{"compound": "Sc4Al3N7", "space_group": "Cm", "method": "HSE06", "calculated largest spacing between adjacent energy levels near the Fermi level [eV]": 1.652, "calculated HOMO-LUMO gap [eV]": 1.652}
{"compound": "Ba2PtAs2", "space_group": "C2/m", "system": "Te substituting for As (3-fold site), 1 in 12", "method": "HSE06", "DOS within ~0.4 eV of EF [states/eV per atom]": 0.253}
{"compound": "Mg2NaKP2", "space_group": "P4mm, No. 99", "system": "neutral Mg-site vacancy (V(Mg)), 24-atom cell", "method": "r2SCAN", "remark": "doubtful: the moment doesn't fit the electron count, so bands are partly filled on this k-mesh", "calculated largest spacing between adjacent energy levels near the Fermi level [eV]": 1.534, "calculated HOMO-LUMO gap [eV]": 0.000}
{"compound": "Zn5La4Ca", "space_group": "P4/mmm, No. 123", "method": "MACE-MPA-0 (machine-learned potential)", "cell volume per atom [Å³ per atom]": 26}
{"compound": "Bi2VZr3Hf3", "space_group": "P31m, No. 157", "system": "Ta-on-Zr substitution (Ta(Zr)), 1 in 9", "method": "PBEsol", "remark": "doubtful: the cells may differ in a second way, such as a distortion that only some of them made, so their differences needn't come from the stated change", "DOS within ~0.4 eV of EF [states/eV per atom]": 0.792}
{"compound": "NbTa3N4O4", "space_group": "Cm, No. 8", "method": "PBEsol", "ΔE_mix vs. C2/m TaNO and C2/m NbNO [meV per atom]": 3.791}
{"compound": "TiAlSiN(10-10) slab", "space_group": "P63mc, No. 186", "system": "9.8 Å film", "method": "r2SCAN", "remark": "doubtful: a label or description may not fit the structure that was computed", "electron work function [eV]": 3.8}
{"compound": "UPO4Cl", "space_group": "Cmcm, No. 63", "method": "r2SCAN", "cell volume per atom [Å³ per atom]": 16}
{"compound": "Mo2Ta5", "space_group": "I4/mmm, No. 139", "method": "EAM (force field)", "elastic stiffness c44 [GPa]": 92.15, "Poisson's ratio (Voigt–Reuss–Hill average)": 0.334, "polycrystalline longitudinal sound velocity [km s⁻¹]": 4.513, "speed of sound (shear waves, polycrystal) [km s⁻¹]": 2.251, "Debye temperature derived from elastic moduli [K]": 291.0}
{"compound": "HgAg2GeSe2Te2", "space_group": "C2, No. 5", "system": "Ni-on-Ag substitution (Ni(Ag)), 1 in 8", "method": "HSE06", "remark": "doubtful: the cell isn't fully relaxed", "calculated HOMO-LUMO gap [eV]": 0.000, "cell spin magnetic moment [μ_B]": 1.5, "maximum site-projected spin moment [μ_B]": 1.189}
{"compound": "CoRuMoTi3", "space_group": "P4mm, No. 99", "system": "neutral Ru-site vacancy (V(Ru)), 24-atom cell", "method": "HSE06", "DOS within ~0.4 eV of EF [states/eV per atom]": 0.608, "spin polarization around the Fermi energy [%]": 5.35, "cell spin magnetic moment [μ_B]": 2.944, "maximum site-projected spin moment [μ_B]": 1.661}
{"compound": "WNb3Si2C6", "space_group": "P3m1, No. 156", "system": "Ta-on-Nb substitution (Ta(Nb)) (site 1 of 3), 1 in 9", "method": "PBEsol", "DOS within ~0.4 eV of EF [states/eV per atom]": 0.443}
{"compound": "AlRe8TiZr2", "space_group": "P3m1, No. 156", "method": "MACE-MPA-0 (machine-learned potential)", "cell volume per atom [Å³ per atom]": 17}
{"compound": "GaFeRuMn", "space_group": "R3m, No. 160", "system": "neutral Ga-site vacancy (V(Ga)), 32-atom cell", "method": "PBEsol+DMFT", "max. long-lived d moment (PM state) [μ_B]": 2.822, "largest instantaneous d-shell magnetic moment [μ_B]": 3.158}
{"compound": "Ir2Ba2BGe2", "space_group": "C2/m, No. 12", "system": "neutral B antisite on the Ir site (B(Ir)), 28-atom cell", "method": "r2SCAN", "DOS within ~0.4 eV of EF [states/eV per atom]": 0.304}
{"compound": "Bi3Zr4", "space_group": "I-43d, No. 220", "system": "neutral Bi-site vacancy (V(Bi)), 28-atom cell", "method": "HSE12s", "DOS within ~0.4 eV of EF [states/eV per atom]": 0.625}
{"compound": "In3GaAl4N8", "space_group": "P3m1", "system": "neutral Al vacancy (site 2 of 4), 48-atom cell", "method": "r2SCAN", "remark": "doubtful: the moment doesn't fit the electron count, so bands are partly filled on this k-mesh", "cell spin magnetic moment [μ_B]": 2.87, "maximum site-projected spin moment [μ_B]": 0.611}
{"compound": "ScHf2Zn9", "space_group": "C2/m", "system": "Ga substituting for Zn (site 2 of 3), 1 in 27", "method": "r2SCAN", "substitution energy [eV]": -0.1}
{"compound": "ordered HgSe0.125Te0.875", "space_group": "P-42m, No. 111", "system": "Ga-on-Hg substitution (Ga(Hg)) (next to 1 Se and 3 Te), 12.5% Ga", "method": "HSE06", "calculated HOMO-LUMO gap [eV]": 0.000}
{"compound": "Sb6S2Te7", "space_group": "P-1, No. 2", "system": "neutral interstitial S (S(i)), 30-atom cell, from the pure elements", "method": "PET-OMAD-S+D3(BJ) (machine-learned potential)", "ΔEf [eV]": 0.9}
{"compound": "AuRa2O3", "space_group": "Immm, No. 71", "method": "PBEsol", "cell volume per atom [Å³ per atom]": 19}
{"compound": "PtCoIr", "space_group": "I4mm, No. 107", "system": "Au-on-Ir substitution (Au(Ir)), 1 in 18", "method": "SOGGA", "remark": "doubtful", "cell spin magnetic moment [μ_B]": 0.118}
{"compound": "FePO4", "space_group": "C2221, No. 20", "system": "Al-on-Fe substitution (Al(Fe)), 1 in 4", "method": "r2SCAN", "remark": "not the ground state", "cell spin magnetic moment [μ_B]": 15, "maximum site-projected spin moment [μ_B]": 3.930}
{"compound": "α-UNa2O4", "method": "LDA+SOC", "cell volume per atom [Å³ per atom]": 13, "lab value": "UNa2O4 (Pccn): volume 14.49 Å³/atom (diffraction)"}